ZnCoFe4O8 (F-43m) / r2SCAN (remark: the magnetic order is undecided) / net magnetization 0.00 Bohr magnetons per atom [experiment: Co0.5Zn0.5Fe2O4 (alloy, Fd-3m): saturation moment per atom 0.8286 μB (nanostructure, 4 K, VSM to 10 T)]
distorted antiperovskite Ca3AsN / r2SCANh / computed E_g 1.79 eV
ZrPtZn (Pnma) / r2SCAN / heat of formation -0.88 eV per atom
LaMgGeSi (I41/amd), compare: mixture / RPBE against the same mixture relaxed again / energy above the competing-phase mixture (RPBE) -25 meV/atom
Fe3Rh4Ge (P4/mmm, tetragonal) / r2SCAN / density ρ 10.15 g/cc / energy above the convex hull of competing phases 20 meV/atom / cohesive energy (E_coh) 5.26 eV per atom / electronic DOS g(E_F) 0.37 per eV per atom
KSbSe2 (P-1, triclinic) / HSE06 / computed minimum direct band gap 2.10 eV
LaNb3O9 (C2/m, monoclinic), carriers: electrons / HSE06 / minimum direct CB1–CB2 splitting near the CBM (HSE06, up to 5 eV) 0.04 eV
antiperovskite Cr3GaN(1 1 0) (Pm-3m, cubic), non-spin-polarized / PBEsol / surface energy 2.67 J m⁻²